Calculated properties

With r2SCAN, we obtain for gallia (Pbcn) a principal EFG component V_zz at the Ga site of 3.59 ×10²¹ V/m², a Ga-site field-gradient asymmetry parameter of 0.83, a modulus of the gallium nuclear quadrupole coupling e²Qq/h of 14.8 MHz and a Ga NQR frequency ν_NQR (highest line) of 8.23 MHz. Experiment gives Ga2O3 (C2/m) a quadrupole coupling of 17.4 MHz (for Ga, for ⁶⁹Ga at the four-coordinate site, the larger coupling, by solid-state NMR, on a powder).
With r2SCAN, we obtain for palladium(II) fluoride (P3₁21) a principal EFG component V_zz at the F site of 15.7 ×10²¹ V/m² and a F-site field-gradient asymmetry parameter of 0.88.
Calculations on ordered TiFeCoGa₀.₅Al₀.₅ (P4̄m2) with r2SCAN yield a principal EFG component V_zz at the Fe site of 0.009 ×10²¹ V/m², a Fe-site field-gradient asymmetry parameter of 0.89, a principal EFG component V_zz at the Co site of 0.19 ×10²¹ V/m², a Co-site field-gradient asymmetry parameter of 0.88, a modulus of the cobalt nuclear quadrupole coupling e²Qq/h of 1.93 MHz and a Co NQR frequency ν_NQR (highest line) of 0.379 MHz.
Calculations on NaSnVO₅ (C2/c) with r2SCAN yield a principal EFG component V_zz at the V site of -2.23 ×10²¹ V/m², a V-site field-gradient asymmetry parameter of 0.83, a modulus of the vanadium nuclear quadrupole coupling e²Qq/h of 2.80 MHz and a V NQR frequency ν_NQR (highest line) of 0.557 MHz.
With r²SCAN+U, we obtain for BaVO₃ (Pm3̄m) a principal EFG component V_zz at the Ba site of 0.00 ×10²¹ V/m², a principal EFG component V_zz at the V site of 0.00 ×10²¹ V/m², a principal EFG component V_zz at the O site of 4.61 ×10²¹ V/m², an O-site field-gradient asymmetry parameter of 0.00, a modulus of the oxygen nuclear quadrupole coupling e²Qq/h of 2.86 MHz and an O NQR frequency ν_NQR (highest line) of 0.857 MHz.
With r2SCAN, we obtain for Ni₃Au₂In₂ (R3̄m) a principal EFG component V_zz at the In site of 12.1 ×10²¹ V/m², an In-site field-gradient asymmetry parameter of 0.00, a modulus of the indium nuclear quadrupole coupling e²Qq/h of 226 MHz and an In NQR frequency ν_NQR (highest line) of 37.6 MHz.
Calculations on ScIrAl (Pnma) with r2SCAN yield a principal EFG component V_zz at the Sc site of 1.55 ×10²¹ V/m², a Sc-site field-gradient asymmetry parameter of 0.33, a modulus of the scandium nuclear quadrupole coupling e²Qq/h of 8.23 MHz, a Sc NQR frequency ν_NQR (highest line) of 1.74 MHz, a principal EFG component V_zz at the Al site of -1.50 ×10²¹ V/m² and an Al-site field-gradient asymmetry parameter of 0.58.
With r2SCAN, we obtain for TaRu₆In₅ (Cmmm) a principal EFG component V_zz at the Ta site of 2.45 ×10²¹ V/m², a Ta-site field-gradient asymmetry parameter of 0.06, a modulus of the tantalum nuclear quadrupole coupling e²Qq/h of 188 MHz and a Ta NQR frequency ν_NQR (highest line) of 40.2 MHz.